First-principles data

When Al2AsSb (P-4m2) (-2% uniaxial strain along [100]) is calculated with PBEsol, the reciprocal of the direction-averaged inverse hole effective mass is 0.187 mₑ, the ΔE vs. the undeformed cell is 3.096 meV atom⁻¹ and the uniaxial stress σ (positive in tension) is -1.874 GPa. We ran rev-vdW-DF2 on Cl2 P2 Sc1 Ta1 (P2/m) and found that its density of states N(E) averaged over approximately E_F ± 0.2 eV is 0.291 states/eV per atom. We ran PBEsol on a two-dimensional crystal of B2 N1 P1 (uniaxial strain ε_xx = +0.8%, x ∥ shortest lattice vector) and found that its computed band gap is 1.8 eV. When B2 MnPd (Pm-3m) (+1% biaxial strain in the (001) plane) is calculated with PBEsol, the density of states N(E) averaged over approximately E_F ± 0.4 eV is 0.601 states/eV per atom, the ΔE vs. the undeformed cell is -4.099 meV atom⁻¹ and the mean in-plane stress σ_∥ (positive = tensile) is -2.425 GPa. We ran PET-OMAD-S (machine-learned potential) on ordered Ge1.5Sn1.5N4 (R3) and found that its E_f is 0.1 eV/atom. When ilmenite-type MnSnO3 (R-3) is calculated with PBE+U, the maximum local spin moment is 4.482 μ_B. We ran PET-OMat-S (machine-learned potential) on Au1 In1 Sb2 (P3m1) and found that its shear modulus (VRH average) is 6.70 GPa, its Young's modulus E in the Hill approximation is 19.10 GPa, its elastic tensor component C11 is 49.94 GPa, its elastic tensor component C12 is 38.37 GPa, its elastic tensor component C13 is 36.08 GPa and its elastic tensor component C33 is 69.59 GPa. Measurements on unstrained MgSiO3 (R-3) find a highest zone-centre phonon of 802 cm⁻¹ (powder, 293 K, Raman spectroscopy). When magnesium metasilicate (C2/m) (+3% biaxial (100) strain at constant perpendicular cell length) is calculated with LDA (remark: without LO-TO splitting), the highest-frequency Γ mode without LO–TO splitting is 991 1/cm. When a sheet of HfSnS4 (on the lattice of TiSnS4) is calculated with PBE, the electron affinity χ is 6.3 eV. We ran LDA on Nb1 Sb1 Te4 (Cmmm) and found that its volumetric mass density is 6.321 g/cm3, its mean nearest-neighbour distance is 2.770 Å, its lattice constant a is 9.854 Å, its b is 9.858 Å, its lattice parameter c is 3.922 Å and its avg. NN distance at the Te site (3 neighbors) is 2.852 Å. We ran r²SCAN on Li7Pb2 (Cmmm) (+1.5% uniaxial strain along [100]) and found that its density of states N(E) averaged over approximately E_F ± 0.4 eV is 0.181 states/eV per atom. We ran PW91 on cubic strontium tin oxide (P = 7.5 GPa) and found that its electron effective mass is 0.22 mₑ. When ordered GaP0.5As0.25Sb0.25 (Amm2) is calculated with r²SCAN, the v_L (polycrystal) is 5.272 km/s, the polycrystalline transverse sound velocity is 3.114 km/s and the elastic Debye temperature θ_D is 361.8 K. We ran r²SCAN on Ge2 Si1 Sn3 (Cm) (-3.6% [100] uniaxial strain, lateral dimensions fixed) and found that its density of states N(E) averaged over approximately E_F ± 0.2 eV is 0.043 states/eV per atom, its ΔE vs. the undeformed cell is 14.80 meV atom⁻¹ and its uniaxial stress σ (positive in tension) is -4.614 GPa. We ran LDA on gallium mononitride (Fmm2) and found that its softest optical mode frequency at q = 0 (negative if unstable) is -117.8 1/cm. When ordered Mg0.25Hg0.75S0.75Se0.25 (Pm) (under biaxial strain of -1% in the (001) plane) is calculated with PBE, the volume is 27 Å³ per atom. When beta-copper tetraiodomercurate (under biaxial strain of +1.2% in the (100) plane) is calculated with LDA, the reciprocal of the direction-averaged inverse hole effective mass is 0.360 mₑ, the ΔE vs. the undeformed cell is 0.609 meV atom⁻¹ and the mean in-plane stress σ_∥ (positive = tensile) is 0.267 GPa. Measurements on ZnS (hexagonal (C6v)) find an electron mass of 0.28 m_e (single crystal). When 15R-zinc monosulfide is calculated with mBJ, the electron effective mass is 0.27 mₑ. We ran PBEsol on a two-dimensional crystal of argentic fluoride and found that its density of states N(E) averaged over approximately E_F ± 0.4 eV is 0.648 states/eV per atom. We ran WC on Ti2Ni2GeSi (P21/m) (+1% biaxial strain in the (010) plane, other dimensions held) (remark: doubtful: the average over energy may be far from the value at the Fermi level itself, and can even change the other way) and found that its density of states N(E) averaged over approximately E_F ± 0.4 eV is 0.567 states/eV per atom. When Pb1 Si7 (Pm) is calculated with GFN1-xTB (tight binding), the volume is 24 Å³ per atom. We ran rigid-ion Morse (force field) on Mn1 O4 Ti1 Zn1 (Imma) and found that its B_0 is 142 GPa. When O3 Sn2 Zn1 (P4/nmm) (P = 2 GPa) is calculated with r²SCAN+D3(BJ), the volume is 16 Å³ per atom. We ran SCAN on a two-dimensional crystal of ordered In0.75Ga0.25Te0.5Se0.5 (uniaxial strain ε_yy = -1%, y in-plane and ⊥ shortest lattice vector) (remark: doubtful) and found that its E_vac − E_VBM is 5.8 eV.